## Zn$_{3}$S$_{2}$Se [#8]
r²SCAN results
unit-cell edge length a: 14.37 angstrom
cell length b: 3.870 angstrom
cell parameter along the c axis: 9.232 angstrom
ρ$_{calc}$: 4.559 g/cm^3
avg. NN distance r$_{NN}$: 2.351 angstrom
β (conventional cell): 105.7 °

## Al$_{2}$CoZr$_{6}$ [#189], ε_[11$\bar{2}$0] = +3%, uniaxial
EAM (force field) results
remark: doubtful: it relaxed to a cell whose proportions differ from the given one's by over 8%
mean atomic volume: 20.6 Å³/atom

## ThCr2Si2-type Co$_{2}$LaP$_{2}$, (110) biaxial strain, ε = +3%
GGA-PBEsol results
mean density of states in a window of roughly ±0.2 eV centred on E$_{F}$: 0.798 states/eV per atom
⟨σ$_{∥}$⟩ (tension positive): 5.977 GPa

## 21R-SiC, ε_[1$\bar{1}$00] = +1.5%, uniaxial
GGA-PBEsol results
unit-cell edge length a: 3.113 angstrom
cell parameter along the c axis: 52.83 angstrom
ρ$_{calc}$: 3.182 g/cm^3
avg. NN distance r$_{NN}$: 1.891 angstrom
d$_{min}$(Si–first shell): 1.890 angstrom
distance from silicon to the furthest atom in its first coordination sphere: 1.904 angstrom
experiment: unstrained SiC (21R, R3m): a = 3.08, c = 52.89 Å; unstrained SiC (hexagonal or cubic): density 3.217 g/cm³

## orthorhombic FeBiO$_{3}$
revPBE results
formation enthalpy: -1.10 eV per atom

## HfSeTe, 2D form, biaxial in-plane strain ε = -1%
PET-OMat-S (machine-learned potential) results
energy relative to the unstrained structure: 1.652 meV per atom
mean in-plane 2D stress (positive = tensile): -0.604 N/m

## Sb$_{2}$RuFeO$_{6}$ [#12], at a pressure of 20 GPa
r²SCAN results
theoretical VBM–CBM gap: 0.00 eV

## cubic HfSrO$_{3}$ [#221]
TPSS results
theoretical lowest direct bandgap: 4.190 eV
experiment: HfSrO3 (Pnma): band gap 6.1 eV (film, spectroscopic ellipsometry)

## Al$_{3}$N$_{2}$P [#156]
DFT-LDA results
mean atomic volume: 12.9 Å³/atom

## Sn$_{3}$STe$_{2}$ [#156], P3m1 ordering, 17% unlike pairs
GGA-PBE results
ρ$_{calc}$: 5.930 g/cm^3
avg. NN distance r$_{NN}$: 3.082 angstrom
unit-cell edge length a: 4.400 angstrom
cell parameter along the c axis: 21.49 angstrom

## W2TiRuO8 [P2/m]
TPSS results
mean density of states in a window of roughly ±0.4 eV centred on E$_{F}$: 0.436 states/eV per atom

## Ga$_{2}$InAlO$_{6}$ [#164]
GGA-PBEsol results
directionally averaged hole effective mass (harmonic mean): 1.626 m_0
Hill shear modulus: 76.40 GPa
VRH-averaged elastic modulus E: 203.0 GPa
c$_{11}$: 296.6 GPa
c$_{12}$: 188.4 GPa

## VLi$_{2}$Se$_{2}$ [#115]
GGA-PBEsol results
net magnetization: 0.60 μB/atom

## AlGaO$_{3}$ [#8], (001) biaxial strain, ε = -0.75%
GGA-PBEsol results
distance from oxygen to the furthest atom in its first coordination sphere: 2.037 angstrom
relative change in the (001) interplanar spacing: 0.472 %

## CuBiSeO [#129], uniaxial strain ∥ [100]: +1.6%, transverse dimensions constant
GGA-PBE results
remark: doubtful
tension-positive uniaxial stress: 2.021 GPa

## Al$_{2}$RhRu [#10], ordered, space group P2/m
DFT-LDA results
remark: doubtful: it includes the strain energy of another functional's geometry
energy relative to the ordered Pm structure: 3.731 meV per atom

## CuAgAl [Pmmm]
GGA-PBE results
mean atomic volume: 18.5 Å³/atom

## CdMgGeSiO$_{6}$ [#146]
GGA-PBEsol results
mean atomic volume: 10.1 Å³/atom

## InScN$_{2}$ [#33]
WC results
remark: doubtful: it includes the strain energy of another functional's geometry
energy difference ΔE with respect to the R$\bar{3}$m phase: 64.10 meV per atom

## YLuSi2O7 [C2]
PBE0@PBE results
theoretical VBM–CBM gap: 7.60 eV

## rock-salt ZnTe [#225]
WC results
remark: without LO-TO splitting
highest phonon wavenumber at q = 0 (without LO–TO splitting): 105 1/cm
experiment: ZnTe (zinc blende, F-43m): highest zone-centre phonon 177 cm⁻¹ (single crystal, 300 K, off-resonance Raman)

## HAlO$_{2}$ [#31]
PET-MAD-S 1.6 (machine-learned potential) results
mean atomic volume: 7.1 Å³/atom
experiment: volume 7.05 Å³/atom (diffraction)

## W$_{4}$BO [#119]
PET-MAD-S 1.6 (machine-learned potential) results
c$_{44}$: 62.04 GPa

## AlCuO$_{2}$ [#99]
LAK results
mean density of states in a window of roughly ±0.2 eV centred on E$_{F}$: 0.195 states/eV per atom
average v$_{F}$: 1.648 10⁵ m/s

## AlN [#205]
HSE results
theoretical VBM–CBM gap: 3.49 eV
experiment: AlN (phase not stated): band gap 6.0 eV (gate dielectric)

## SnCdMg$_{2}$O$_{4}$ [#25]
MACE-MPA-0 (machine-learned potential) results
remark: doubtful: it includes the strain energy of another functional's geometry
formation enthalpy: -1.74 eV per atom

## Pb2SnSSe2 [Immm], +1.5% uniaxial strain along [100]
PET-OMat-S (machine-learned potential) results
energy relative to the unstrained structure: 0.878 meV per atom
tension-positive uniaxial stress: 0.671 GPa

## YLuO$_{3}$ [#156], keeping the LaYO$_{3}$ lattice
r²SCAN results
theoretical VBM–CBM gap: 4.17 eV

## LaBiFe2O6 [R32], at 7.5 GPa
GGA-PBEsol results
unit-cell edge length a: 5.385 angstrom
cell parameter along the c axis: 12.81 angstrom
ρ$_{calc}$: 8.601 g/cm^3
avg. NN distance r$_{NN}$: 2.005 angstrom
d$_{min}$(Fe–first shell): 1.902 angstrom
distance from iron to the furthest atom in its first coordination sphere: 1.918 angstrom

## GaScO$_{3}$ [#62], ε_[001] = -1.5%, uniaxial
GGA-PBE results
theoretical VBM–CBM gap: 4.18 eV

## SnGeSi$_{2}$O$_{8}$ [#35], (001) biaxial strain, ε$_{∥}$ = -3%, ε$_{⊥}$ = 0
GGA-PBEsol results
theoretical VBM–CBM gap: 3.10 eV

## Zr$_{2}$HfCo$_{6}$Si$_{6}$ [#12], (001) biaxial strain, ε = +1.6%
AM05 results
mean density of states in a window of roughly ±0.4 eV centred on E$_{F}$: 0.626 states/eV per atom